## MnTiO3 [R3c]
r2SCAN+U results
bulk modulus: 172 GPa
experiment: bulk modulus 158 GPa (LiNbO3 type, MnTiO3 II)

## SrAl2S4 [Fddd]
r²SCAN results
bulk modulus: 44 GPa

## O24 Ti15 V1 [No. 1]
r2SCAN+U results
bulk modulus: 194 GPa

## Be1 Hf1 Si1 Ta1 [No. 11]
r²SCAN results
bulk modulus: 179 GPa

## Co5 Ir3 [No. 15]
r²SCAN results
bulk modulus: 257 GPa

## La1 Li4 P2 [No. 166]
r²SCAN results
bulk modulus: 54 GPa

## Fe5 Ge2 [No. 166]
r²SCAN results
bulk modulus: 146 GPa

## mullite-type Bi2Fe4O9
r2SCAN+U results
bulk modulus: 89 GPa
experiment: bulk modulus 74 GPa (X-ray diffraction in a diamond anvil cell)

## marcasite FeS2 [Pnnm]
r²SCAN results
bulk modulus: 155 GPa
experiment: bulk modulus 146.5 GPa (powder, high-pressure X-ray diffraction)

## Ag5 Se3 [No. 2]
r²SCAN results
bulk modulus: 53 GPa

## Hf5 N5 Zr1 [No. 12]
r²SCAN results
bulk modulus: 247 GPa

## As1 Bi2 S2 [No. 12]
r2SCAN+rVV10 results
bulk modulus: 38 GPa